First-principles data

r2SCAN-L predicts that orthorhombic TiIrSi2 (space group Pmn21, orthorhombic) has a DOS within ~0.2 eV of E_F of 0.506 states/eV per atom.
DFT-PBEsol predicts that tetragonal LaAu2B2C (space group I4/mmm, tetragonal) has a DOS within ~0.2 eV of E_F of 0.288 states/eV per atom, a G_H of 65.50 GPa, a VRH-averaged elastic modulus E of 173.4 GPa, a C11 of 229.0 GPa, a C12 of 144.7 GPa and a C13 of 111.0 GPa.
HSE12 predicts that orthorhombic Ta4ZnPd5 (space group Cmmm, orthorhombic) has a DOS within ~0.2 eV of E_F of 0.571 states/eV per atom.
DFT-HSE06 predicts that RbLiCdS2 (space group P3m1) (on the lattice of CsLiCdS2) has a theoretical minimum direct band gap of 2.288 eV.
Experimentally, BaZnTe2O7 (Ama2) has a volume of 14.12 Å³/atom (296 K, diffraction). r2SCAN+D3(BJ)+SOC predicts that orthorhombic BaZnTe2O7 (space group Ama2, orthorhombic) has a volume of 14.0 Å3/atom.
DFT-r2SCAN gives Al3NPAs (space group Imm2) (at 7.5 GPa) a longest As bond length in the first coordination shell of 2.345 Å and a ΔV/V_0 of -6.098 %.
DFT-HSE06 predicts that orthorhombic TaIr5 (space group Cmmm, orthorhombic) (+0.75% (001) biaxial strain) (remark: without LO-TO splitting) has a highest-frequency Γ mode without LO–TO splitting of 214 cm-1.
rVV10 gives HfTiNb2Se8 (space group C2/m) a formation energy of -0.95 eV atom⁻¹.
As measured, unstrained BaMoO4 (scheelite, I41/a) has an optical gap of 4.5 eV (powder, ball-milled 5 h at 500 rpm, crystallite size 24 nm, UV-Vis absorption). evGW@r2SCAN gives BaMoO4 (space group Cmcm) (on the lattice of SrMoO4) a theoretical minimum direct band gap of 6.946 eV.
DFT-PBEsol predicts that titanite-type CaGe2O5 (space group C2/c) (-1% uniaxial strain along [010]) has a lowest zone-centre optic mode frequency (negative when imaginary) of 78.13 cm-1, a relative permittivity ε_r (electronic contribution, averaged over directions) of 3.874 and a n_∞ (orientational average) of 1.968.
DFT (LDA) gives orthorhombic CaMgC4 (space group Cmmm, orthorhombic) a harmonic average of the effective mass of holes over crystal directions of 1.349 m₀.
HISS+SOC predicts that CdHg4Se5 (space group I-4) has a theoretical band-gap energy of 0.37 eV.
PET-MAD-S 1.6 (machine-learned potential) predicts that monoclinic Hg3STeSe (space group P21, monoclinic) has a G_H of 13.29 GPa, a VRH-averaged elastic modulus E of 36.38 GPa, a highest phonon frequency at q = 0 for the cell used in the calculation of 254.4 cm-1, a mixing enthalpy with respect to Cmc21 Hg3SSe2 and Cmc21 Hg3STe2 of 2.718 meV/atom, a Poisson's ratio (Voigt–Reuss–Hill average) of 0.368 and a v_L (polycrystal) of 2.881 km/s.
DFT-PBEsol gives hexagonal RuNi2Cu (space group P-6m2, hexagonal) (+1% (11-20) biaxial strain) a theoretical band-gap energy of 0.00 eV.
HSE06+D3(BJ) predicts that triclinic PdPtSn2S8 (space group P-1, triclinic) has a volume of 19.6 Å3/atom.
PBEsol+SOC predicts that cubic TiNbAl4 (space group F-43m, cubic) has a DOS within ~0.2 eV of E_F of 0.481 states/eV per atom.
DFT-PBEsol predicts that RbAgSnCl6 (space group P312) (remark: doubtful) has a harmonic average of the effective mass of holes over crystal directions of 4.350 m₀.
MACE-MPA-0 (machine-learned potential) predicts that Ti4Zn3Hg (space group I4/mmm) has a C44 of 99.74 GPa and a Poisson's ratio (Voigt–Reuss–Hill average) of 0.307.
In the lab, PtO2 (P-3m1) shows a band gap of 1.8 eV (nanostructure, quoted from Jin et al.). rev-vdW-DF2 gives alpha-platinum dioxide (space group P63mc, hexagonal) (+2% (0001) biaxial strain) a theoretical band-gap energy of 0.99 eV.
RPA@PBEsol predicts that L21 NbCo2Sn (remark: doubtful: it includes the strain energy of another functional's geometry) has a formation energy of -0.17 eV atom⁻¹.
HSE06+BSE gives tetragonal Ba2LaNbO6 (space group I4/m, tetragonal) (remark: doubtful) a binding energy of the lowest Q = 0 exciton of 0.641 eV, a lowest bright exciton energy of 4.245 eV and a n_BSE(589 nm) of 2.234.
SevenNet-l3i5 (machine-learned potential) gives cubic Ca6Ge2O (space group Fm-3m, cubic) (remark: without LO-TO splitting) a highest-frequency Γ mode without LO–TO splitting of 303 cm-1.
PBEsol+DMFT gives tetragonal Ti3CuAl2 (space group P4/mmm, tetragonal) a maximum PM-phase persistent d-shell moment of 0.284 μ_B, a highest instantaneous on-site magnetic moment of the d electrons of 1.686 μ_B and a quasi-particle mass in units of the bare band mass of 1.280.
DFT-r2SCAN predicts that tetragonal MgScNO (space group P4/mmm, tetragonal) has a G_H of 147.4 GPa, a VRH-averaged elastic modulus E of 351.1 GPa, a C11 of 393.5 GPa, a C12 of 65.13 GPa and a C13 of 105.7 GPa.